HSEsol run on MgSnP2O8 in C2/m, point defect Bi_Sn, 1 in 4 finished: calculated largest spacing between adjacent energy levels near the Fermi level = 3.054 eV, calculated energy gap between occupied and unoccupied states = 1.007 eV, net spin magnetic moment per cell = 1 Bohr magnetons, largest atomic spin magnetic moment = 0.161 Bohr magnetons
GGA-PBEsol run on LaZn3Si (lanthanum zinc silicide) in I4mm, (100) slab, 6.2 Å film finished: electron work function = 3.6 eV
optB88-vdW run on Y4As3Sb in Cmmm, neutral Y vacancy (next to 5 As and 1 Sb), 32-atom cell finished: average DOS within approximately ±0.4 eV of the Fermi level = 0.316 states/eV per atom
MVS run on CaYS2 (calcium yttrium sulfide) in P4/mmm, (110) slab, 8.3 Å film finished: average DOS within approximately ±0.2 eV of the Fermi level = 0.266 states/eV per atom
HSE run on Au4InBiSb2 (gold indium bismuth antimonide) in I4/mmm, point defect As_Bi, 1 in 4 finished: energy of substitution = 0.3 eV
r2SCAN+D3(BJ)-ATM run on intermetallic Ta2W3Mo3 in Pmm2, neutral point defect Va_Ta (next to 4 Mo, 4 Ta and 6 W), 32-atom cell finished: average DOS within approximately ±0.4 eV of the Fermi level = 0.542 states/eV per atom
r²SCAN run on CoNi2Si6 (cobalt nickel silicide) in C2/m, point defect As_Si (4-fold site), 1 in 24 (remark: doubtful: the k-mesh, or the interpolation on it, may be too coarse) finished: average DOS within approximately ±0.4 eV of the Fermi level = 0.193 states/eV per atom
SevenNet-0 (machine-learned potential) run on Al3GaP3Sb in Amm2 finished: isotropic aggregate VS = 3.038 km s⁻¹, Debye temperature (elastic) = 358.9 K
GGA-PBEsol run on IrGe4 in P3121, As substituting for Ge (site 2 of 3), 1 in 24 finished: energy of substitution = -0.1 eV
r2SCAN+rVV10 run on Hf3FeN (hafnium iron nitride) in Cmcm, point defect Al_Fe, 1 in 6 finished: average DOS within approximately ±0.4 eV of the Fermi level = 0.559 states/eV per atom
HSEsol run on TaTi2O6 (tantalum titanium oxide) in P4_2/mnm, (001) slab, 13.4 Å film finished: calculated bandgap energy = 0.0 eV
r2SCAN+D3(BJ) run on HfMoGe (hafnium molybdenum germanide) in Pnma, (001) slab, 4.1 Å film finished: average DOS within approximately ±0.2 eV of the Fermi level = 0.854 states/eV per atom
r2SCAN+SOC run on YScTe in P4/nmm finished: calculated bandgap energy = 0.0 eV
MACE-MPA-0 (machine-learned potential) run on PdCu4Zn5 in P4/mmm, (110) surface, 6.3 Å film (remark: doubtful: the cells may differ in a second way, such as a distortion that only some of them made, so their differences needn't come from the stated change) finished: specific surface energy = 1.0 J m-2
GGA-PBEsol run on Cs5AgBr4 (cesium silver bromide) in I4/mmm, (110) slab, 10.8 Å film finished: specific surface energy = 0.1 J m-2
HSE run on Rb2NiH4 (rubidium nickel hydride) in I4/mmm, (100) slab, 8.8 Å film finished: specific surface energy = 0.2 J m-2
PET-OMat-S (machine-learned potential) run on Hf2Zr2Ti3N7 (hafnium zirconium titanium nitride) in R3m finished: G_VRH = 144.7 GPa, Young's modulus (Voigt–Reuss–Hill average) = 363.5 GPa, elastic stiffness c11 = 429.2 GPa, elastic stiffness c12 = 144.7 GPa, elastic stiffness c13 = 168.9 GPa, elastic stiffness c33 = 411.5 GPa
GGA-PBEsol run on intermetallic TiCu2Al in Fm-3m, point defect Au_Al, 1 in 8 finished: energy of substitution = 0.2 eV
HSE run on Cr2MoVO6 (chromium molybdenum vanadium oxide) in R3, neutral antisite vanadium on the Cr sublattice (site 1 of 2), 40-atom cell, from the pure elements (remark: doubtful: it includes the strain energy of another functional's geometry) finished: formation energy E_f = -0.8 eV
r²SCAN run on Sc5IrPt4 in P4/mmm, (101) surface, 12.8 Å film finished: specific surface energy = 1.9 J m-2
r²SCAN run on Rb3BiF6 (rubidium bismuth fluoride) in R3, neutral point defect Va_F (site 2 of 2), 30-atom cell, from the pure elements finished: formation energy E_f = 5.2 eV
HSEsol run on SnSi7C2 in Cm finished: average DOS within approximately ±0.4 eV of the Fermi level = 0.019 states/eV per atom
LAK run on LiCN (lithium cyanide) in Pnma, (010) slab, 9.1 Å film (remark: doubtful: it includes the strain energy of another functional's geometry) finished: specific surface energy = 0.2 J m-2
HISS+SOC run on CsRbH2Cl4 in I422, (100) slab, 7.2 Å film finished: VBM depth below vacuum = 8.4 eV
B3LYP run on CaLaAgSe3 in P21/m finished: calculated largest spacing between adjacent energy levels near the Fermi level = 2.138 eV, calculated energy gap between occupied and unoccupied states = 2.138 eV
DD-RSH-CAM run on Sc2HfSiO7 in Cm, neutral O vacancy (site 2 of 5), 44-atom cell finished: calculated largest spacing between adjacent energy levels near the Fermi level = 4.149 eV, calculated energy gap between occupied and unoccupied states = 3.921 eV
LDA run on intermetallic TaCoAl2 in P4/mmm finished: average DOS within approximately ±0.2 eV of the Fermi level = 0.478 states/eV per atom, mean Fermi velocity ⟨vF⟩ = 3.226 10⁵ m/s
HSE run on intermetallic GdAgCu4 in F-43m, neutral point defect Va_Cu, 24-atom cell, from the pure elements (remark: doubtful: it includes the strain energy of another functional's geometry) finished: formation energy E_f = 0.9 eV
rVV10 run on NbSe2 (niobium diselenide) in P6_3/mmc, point defect N_Se (site 1 of 2), 12.5% N finished: average DOS within approximately ±0.4 eV of the Fermi level = 0.529 states/eV per atom
HSE run on delafossite copper gallium oxide in R-3m, point defect Mn_Cu, 7.69% Mn finished: calculated largest spacing between adjacent energy levels near the Fermi level = 1.400 eV, calculated energy gap between occupied and unoccupied states = 0.436 eV, net spin magnetic moment per cell = 4 Bohr magnetons, largest atomic spin magnetic moment = 3.747 Bohr magnetons; vs lab value: undoped CuGaO2 (R-3m): band gap = 2.55 eV (powder, optical absorption)
r2SCAN+rVV10 run on intermetallic Ti3Ni2 in P4/mmm, (110) slab, 8.4 Å film finished: specific surface energy = 2.0 J m-2
LDA run on intermetallic Ni5CuAl4 in P4/mmm, (101) slab, 11.3 Å film finished: electron work function = 4.4 eV